Simulation summary

| crystal | space group | case | functional | remark | result | measured |
|---|---|---|---|---|---|---|
| scandium gallium aluminum oxide (ScGa₂AlO₆) | R3, No. 146 | -2.25% equibiaxial strain in (0001) | MACE-MPA-0 (machine-learned potential) | - | volume per atom 10 A^3/atom | - |
| Mo₃S₄Te₂ | - | two-dimensional structure, uniaxial ε = +0.8% along the shortest lattice translation | PBEsol | doubtful | E_vac − E_CBM 3.4 eV | - |
| CaSc2TiO6 | Imm2 | - | MACE-MPA-0+D3(BJ) (machine-learned potential) | - | lowest optical phonon frequency at Γ (imaginary shown as negative) 79.97 1/cm | - |
| B1 NdS | - | +1% equibiaxial strain in (001) | PBE | - | volume per atom 25 A^3/atom | unstrained NdS (Fm-3m): volume 23.03 Å³/atom (diffraction) |
| Re₂O₄Cl₅ | P1, No. 1 | (001)-plane biaxial strain: +1.5%, cell clamped out of plane | HSE06@PBE | - | calculated bandgap 2.1 eV | - |
| CdAs2O6 | P-31m | - | r2SCAN | - | elastic stiffness c33 176.7 GPa; elastic stiffness c44 46.40 GPa; Poisson's ratio νH in the Hill approximation 0.301; longitudinal wave velocity of the polycrystalline aggregate 6.464 km/s; aggregate shear-wave velocity VS 3.449 km/s; elastic-constant Debye temperature TD 513.7 K | - |
| orthorhombic MgSiN2 | Pna21 | +1.2% shear strain between [001] and [010] | PBEsol | - | direction-averaged hole mass mh (harmonic mean) 1.394 m_e; total energy per atom referenced to zero strain 0.584 meV atom⁻¹; shearing stress (τ) 1.462 GPa | - |
| ordered Cd₀.₅Hg₀.₅Te | P3m1, No. 156 | - | Stillinger-Weber (force field) | - | elastic stiffness c44 15.42 GPa; Poisson's ratio νH in the Hill approximation 0.323; longitudinal wave velocity of the polycrystalline aggregate 3.060 km/s; aggregate shear-wave velocity VS 1.566 km/s; elastic-constant Debye temperature TD 161.5 K | - |
| Sn4SSe3 | Pm | +2% uniaxial strain along [001], other dimensions held | rev-vdW-DF2 | - | average nearest-neighbor distance 2.746 Å; shortest center-to-vertex distance in the Sn coordination polyhedron 2.644 Å; first-shell Sn bond distance (max.) 2.825 Å | - |
| WTeSe₆ | R-3, No. 148 | - | PET-OMAD-S (machine-learned potential) | - | bulk modulus B0 47 GPa | - |
| TiSiC₂ | P6₃mc, No. 186 | - | PBE | - | calculated minimum direct energy gap 1.030 eV | - |
| SnRuSrBaO₆ | I-4, No. 82 | - | PBEsol | - | net magnetic moment μ 0.2 μB/atom | - |
| strontium zirconium titanium oxide (Sr₃ZrTi₂O₉) | Cmmm, No. 65 | (001)-plane biaxial strain: -2.25%, cell clamped out of plane | r2SCAN | - | electron effective mass 0.65 m_e | - |
| fcc LaH₃ | - | uniaxial [110] strain of +0.5% | MACE-MPA-0 (machine-learned potential) | - | lowest optical phonon frequency at Γ (imaginary shown as negative) 372.9 1/cm | - |
| α-Al₂O₃ | R-3c, No. 167 | under an applied pressure of 10 GPa | LDA | - | lowest optical phonon frequency at Γ (imaginary shown as negative) 326.2 1/cm | - |
| GeSSe | C2/m, No. 12 | - | r2SCAN+D3(BJ) | - | calculated bandgap 0.2 eV | - |
| CuAu-ordered In₀.₅Ga₀.₅P | P-4m2, No. 115 | - | GFN1-xTB (tight binding) | - | modulus of rigidity (Hill average) 32.32 GPa; Young's modulus (Voigt–Reuss–Hill average) 84.38 GPa; elastic stiffness c11 120.8 GPa; elastic stiffness c12 38.44 GPa; elastic stiffness c13 57.20 GPa; elastic stiffness c33 102.8 GPa | - |
| In2PAs | R3m | -1.5% biaxial strain in the (0001) plane | PET-OMat-S (machine-learned potential) | - | volume per atom 27 A^3/atom | - |
| ZnAsS | Pnma, No. 62 | - | PET-OMat-S (machine-learned potential) | - | formation energy -0.3 eV per atom | - |
| ordered AlP₀.₅As₀.₅ | R3m, No. 160 | uniaxial [0001] strain of +3% | PBE | - | direction-averaged hole mass mh (harmonic mean) 0.271 m_e; total energy per atom referenced to zero strain 7.856 meV atom⁻¹; axial stress under uniaxial loading (tensile positive) 3.881 GPa | - |
| lithium mercury chloride (Li₆HgCl₈) | Fm-3m, No. 225 | - | MACE-MPA-0 (machine-learned potential) | without LO-TO splitting | maximum zone-center phonon frequency (no LO-TO splitting) 371 1/cm | - |
| InGaPBi | Pmm2 | - | PBE | - | ρ_calc 5.939 g/cm3; average nearest-neighbor distance 2.590 Å; lattice parameter along the a axis 4.275 Å; unit-cell parameter b 4.397 Å; length of lattice vector c 6.314 Å; Ga-site bond length averaged over the 4 nearest neighbours 2.618 Å | - |
| AgNO₃ | R3m, No. 160 | - | PBE | - | εs 11 | AgNO3 (Pbca): static permittivity 9 (300 K) |
| BaAl2ZrO6 | R32 | - | SevenNet-l3i5 (machine-learned potential) | - | volume per atom 11 A^3/atom | - |